DFT (r2SCAN) predicts that Ti$_{2}$WSn (Cmcm) has a theoretical density of 9.635 g cm⁻³, a nearest-neighbor distance averaged over all atoms of 2.739 angstrom, an a of 6.302 angstrom, a cell parameter along the b axis of 9.488 angstrom, a cell parameter along the c axis of 4.592 angstrom and a ⟨d$_{NN}$⟩ (W site, 14-fold coordination) of 2.980 angstrom.

EAM (force field) predicts that Fe (Fm-3m) has an average volume per atom of 11.7 Å³/atom. In experiments on Fe (Fm-3m), the volume is 11.58 Å³/atom (diffraction).